First-principles data

* Na₄H₃I [No. 221]: PBEsol bulk modulus 19 GPa
* rock-salt KF: LDA bulk modulus 44 GPa; vs measured: bulk modulus = 34.2 GPa (4.2 K)
* AlGa₂N₃ [No. 156], +1% biaxial strain in the (0001) plane: PBEsol bulk modulus 181 GPa
* ZnTe [F-43m], at 3 GPa: PET-OMAD-S (machine-learned potential) bulk modulus 63 GPa; vs measured: ZnTe (zincblende, F-43m) at ambient pressure: bulk modulus = 51 GPa
* 2H-SnS2 [P-3m1], -1% biaxial strain in the (0001) plane: PBE+D3(BJ) bulk modulus 38 GPa; vs measured: unstrained SnS2 (P-3m1): bulk modulus = 27.9 GPa
* BiLiMg [No. 216]: PET-OMAD-S (machine-learned potential) bulk modulus 39 GPa
* Al₃Zr [No. 221], on the lattice of ZrIr3: PBEsol bulk modulus 162 GPa
* hexagonal MgB₂: LDA bulk modulus 161 GPa; vs measured: bulk modulus = 143.9 GPa (ceramic, resonant ultrasound spectroscopy)
* Al₂InN₃ [No. 156]: PBEsol bulk modulus 173 GPa
* Cu2MoRu [P4/mmm]: PET-MAD-S 1.6 (machine-learned potential) bulk modulus 188 GPa
* ordered Hf₀.₂₅Ti₀.₇₅B₂ [No. 191]: PET-OMAD-S (machine-learned potential) bulk modulus 224 GPa
* Ga2AlP2Sb [P3m1]: PET-OMAD-S (machine-learned potential) bulk modulus 68 GPa
* NbP₂ [No. 12]: PET-OMAD-S (machine-learned potential) bulk modulus 146 GPa
* WZrSi [No. 156]: PBEsol bulk modulus 157 GPa
* Hg2SeS [P-4m2]: PBEsol bulk modulus 55 GPa
* ZnSnP2 [I-42d], on the lattice of ZnSnAs2: PBE bulk modulus 35 GPa; vs measured: unstrained ZnSnP2 (chalcopyrite, I-42d): bulk modulus = 69.4 GPa (298 K)
* AlB2-type ZrB₂: PBEsol bulk modulus 251 GPa; vs measured: bulk modulus = 218 GPa
* ZnO [No. 216]: PBEsol bulk modulus 147 GPa; vs measured: ZnO (zincite, P63mc): bulk modulus = 142.6 GPa (single crystal, 298 K, adiabatic, constant electric field)
* c-BP, at 10 GPa: PET-OMAD-S (machine-learned potential) bulk modulus 198 GPa; vs measured: BP (F-43m) at ambient pressure: bulk modulus = 175 GPa (polycrystal, 298 K)
* VNb₂CN₂ [No. 187]: PBEsol bulk modulus 317 GPa
* ordered AgBr₀.₅Cl₀.₅ [No. 123]: optB88-vdW bulk modulus 44 GPa
* Ru₂TaTi [No. 123]: MACE-MPA-0 (machine-learned potential) bulk modulus 225 GPa
* TaHfC2 [P-3m1]: SevenNet-0 (machine-learned potential) bulk modulus 251 GPa
* InAg₂Ti [No. 225]: LDA bulk modulus 135 GPa